Computed values

IrNiSi2 in Pmn21 by MACE-MPA-0 (machine-learned potential) => volume 13 Å³ per atom
spinel CdGa2O4 in Fd-3m, -0.5% biaxial strain in the (001) plane by PBEsol => volume 11 Å³ per atom
NaZn2BO3F2 in R32, at 5 GPa by SevenNet-0 (machine-learned potential) => volume 12 Å³ per atom
CaFe2P2 in I4/mmm, at 2.5 GPa by PBEsol => volume 14 Å³ per atom [measured: CaFe2P2 (I4/mmm) at ambient pressure: volume = 14.84 Å³/atom (diffraction)]
magnesium metasilicate perovskite by PBE => volume 8 Å³ per atom [measured: volume = 8.13 Å³/atom (diffraction)]
TlAu3O2 in P-3m1 by PBEsol => volume 20 Å³ per atom
MgMn4O8 in R-3m, (11-20)-layered antiferromagnetic order by PBEsol => volume 11 Å³ per atom
AuCu I by MACE-MPA-0 (machine-learned potential) => volume 15 Å³ per atom [measured: volume = 14.39 Å³/atom (diffraction)]
NiO (nickelous oxide) in P42/mmc by PBEsol => volume 10 Å³ per atom [measured: NiO (Fm-3m): volume = 9.11 Å³/atom (diffraction)]
MnFeCoPd in Amm2, +3% equibiaxial strain in (001) by PBE => volume 14 Å³ per atom
CoFe3 in P4/mmm, -0.75% equibiaxial strain in (001) by EAM (force field) => volume 11 Å³ per atom
Ti2NbTa2C5 in R3m by MACE-MPA-0 (machine-learned potential) => volume 11 Å³ per atom
SbInS2Te in Imm2 by PET-OMat-S (machine-learned potential) => volume 36 Å³ per atom
Ni2CuSn in F-43m, at 1.5 GPa by MACE-MPA-0 (machine-learned potential) => volume 13 Å³ per atom [measured: Ni2CuSn (Fm-3m) at ambient pressure: volume = 13.05 Å³/atom (diffraction)]
TaGe in P63/mmc by PBEsol => volume 16 Å³ per atom
WZ gallium monoarsenide by GFN1-xTB (tight binding) => volume 24 Å³ per atom [measured: GaAs (F-43m): volume = 22.59 Å³/atom (diffraction)]